DFT results

compound; symmetry; case; theory; volume [Å³ per atom]; experiment
TaOs; P4/mmm; -; r2SCAN; 16.0; -
Y2MgSbPo2; P-3m1; -; r2SCAN+rVV10; 30.0; -
cesium gallium tungsten oxide Cs3GaWO6; C2, No. 5; spin-unpolarized; r2SCAN; 24.2; -
cesium sodium titanium oxide CsNaTiO3; Cmcm, No. 63; -; r2SCAN; 15.8; -
TiTa2Se6; P-31m; -; optB86b-vdW; 21.8; -
barium cadmium telluride BaCd3Te4; P3121, No. 152; -; r2SCAN+rVV10; 36.5; -
Li2BiCuCl6; R3; -; r2SCAN+rVV10; 21.9; -
thallium indium selenide TlInSe2; R-3m, No. 166; -; r2SCAN; 27.3; TlInSe2 (I4/mcm): volume = 27.77 Å³/atom (diffraction)
thiogallate-type Al2CdSe4; -; -; rev-vdW-DF2; 25.7; volume = 25.20 Å³/atom (diffraction)
F2GeOSn; C2/m, No. 12; -; r2SCAN+rVV10; 16.7; -
molybdenum ruthenium phosphide MoRuP2; P63/mmc, No. 194; -; r2SCAN; 14.3; -
KLiBeO2; C2/c; -; r2SCAN; 10.1; -